crystal & space group & case & experiment & theory & remark & result \\
\hline
C54 TiSi₂ & Fddd & As_Si, +2.4% biaxial strain in the (001) plane, 1/24 doping & - & LDA & doubtful: it includes the strain energy of another functional's geometry & substitutional energy -0.32 eV \\
In₄GaP₃As₂ & Cm & - & - & r2SCAN & - & theoretical widest band gap in the vicinity of the Fermi level 0.480 eV; theoretical energy of the lowest unoccupied state relative to the highest occupied state 0.480 eV \\
ZrCuSi₂ & P4/nmm & ε_biaxial = -1%, strain plane (001) in the ordered-cell basis & - & PBEsol & - & electronic DOS in a window of about ±0.4 eV centered on the Fermi energy 0.342 states/eV per atom \\
(110) zinc-blende BP surface & - & slab thickness = 9.6 Å & BP (F-43m): smallest direct gap = 4.25 eV (film, photo- and electroreflectance) & HSE06 & - & theoretical lowest direct band-gap energy E_dir 2.347 eV \\
1T-SnSe₂ & - & I_Se, site fraction 1/18 & - & LDA & - & theoretical energy of the lowest unoccupied state relative to the highest occupied state 0.000 eV \\
TiH₂ & - & slab model of the (110) surface, thickness ~8 Å, Lu replacing the outermost Ti atoms & - & PBE+SOC & - & electronic DOS in a window of about ±0.2 eV centered on the Fermi energy 0.443 states/eV per atom \\
SiSn & Cm & neutral Oᵢ, supercell size: 30 atoms, chemical potential limit: Si-rich & - & MACE-MPA-0 (machine-learned potential) & - & formation energy -3.69 eV \\
ZrNi & - & slab model of the (001) surface, thickness ~8 Å, Pt replacing the outermost Ni atoms & - & PBE & - & electronic DOS in a window of about ±0.2 eV centered on the Fermi energy 0.916 states/eV per atom \\
EuZn2PAs & P3m1 & (11-20) surface, 8.2 Å film & - & SevenNet-l3i5 (machine-learned potential) & - & surface energy 0.59 J m-2 \\
LaNbN₂Cl₂ & R3m & - & - & PBE+D3(BJ) & - & formation energy per atom -1.54 eV/atom \\
(100) Mn₂SiGe surface & P2₁ & slab thickness = 13.8 Å & - & LDA & - & WF 4.58 eV \\
Ga₂AlAs₂Sb & Pmn2₁ & - & - & PBEsol & - & volume per atom 24.8 Å³ per atom \\
Co6Ni2Si3Ge & Pm & - & - & PBEsol & - & volume per atom 10.6 Å³ per atom \\
(112̄0) Si₃CGe₂ surface & P3m1 & slab thickness = 7.2 Å & - & LDA & - & surface energy 0.80 J m-2 \\
Ni₂B & I4/mcm & P_B, site fraction 1/8 & - & r2SCAN+rVV10 & - & substitutional energy -0.08 eV \\
WTa & Cmmm & - & - & PET-MAD-S 1.6 (machine-learned potential) & - & volume per atom 16.9 Å³ per atom \\
Hf3ZrNb4N8 & P-6m2 & neutral Zr-on-Hf antisite, 32-atom cell & - & r2SCAN+SOC & - & electronic DOS in a window of about ±0.4 eV centered on the Fermi energy 0.358 states/eV per atom \\
ScIn₂Al₃Mg₃O₁₂ & Cm & - & - & LAK & doubtful & direction-averaged hole mass m_h (harmonic mean) 2.423 m_0 \\
(112̄0) InGaNAs surface & R3m & slab thickness = 5.4 Å & - & PET-OMat-S (machine-learned potential) & - & surface energy 0.18 J m-2 \\
(101̄0) wurtzite AlN surface & P6₃mc & slab thickness = 16.2 Å & AlN (P63mc): ionisation energy = 9.5 eV (air-exposed epitaxial film, unchanged after sputter and anneal, synchrotron ARUPS) & PBE & - & ionization energy 5.73 eV \\
(010) Ga-I surface & - & slab thickness = 15.5 Å & Ga (Cmce): work function = 4.25 eV & PBE & - & WF 4.50 eV \\
In2PAs & Cm & Sn substituting for In (site 6 of 6), 8.33% Sn & - & PBE & - & lattice parameter a 22.39 Å; b lattice parameter 4.313 Å; c lattice constant 7.475 Å; avg. dopant–NN distance (4 neighbors) 2.652 Å; per-atom volume change ΔV/V_0 1.181 % \\
(100) ZrTiN surface & Pmn2₁ & slab thickness = 7.9 Å & - & PBEsol & - & electronic DOS in a window of about ±0.2 eV centered on the Fermi energy 0.815 states/eV per atom \\
LuTaO4 & Pc & - & - & HSE06 & - & theoretical lowest direct band-gap energy E_dir 5.321 eV \\
TaSnSe₄ & P2/m & neutral Snᵢ, vs. pure elements, 24 atoms/cell & - & r2SCAN+rVV10 & doubtful: it includes the strain energy of another functional's geometry & formation energy 0.90 eV \\
(0001) phenacite-type Ge₃N₄ surface & - & slab thickness = 6.2 Å & - & PBEsol+D3 & doubtful: it includes the strain energy of another functional's geometry & surface energy 2.27 J m-2 \\
rutile GeO2 & P42/mnm & (100) surface, 6.6 Å film & - & PBE & - & electron affinity (EA) 5.95 eV \\
(110) zinc-blende InP surface & - & slab thickness = 8.4 Å & ionisation energy = 5.69 eV (zincblende, (110) face, 300 K, photoemission) & PBE & - & ionization energy 5.24 eV \\
Sc₂MgO₄ & Fd3̄m & - & - & PBEsol & - & formation energy per atom -3.38 eV/atom \\
(100) In₃PAsSb surface & Imm2 & slab thickness = 11.1 Å & - & PBE & - & ionization energy 4.65 eV \\
(110) PtInGa surface & F4̄3m & slab thickness = 8.8 Å & - & WC & doubtful: it includes the strain energy of another functional's geometry & surface energy 1.03 J m-2 \\
(100) GdNiSi surface & P4/nmm & slab thickness = 6.0 Å & - & PBEsol & - & WF 3.23 eV \\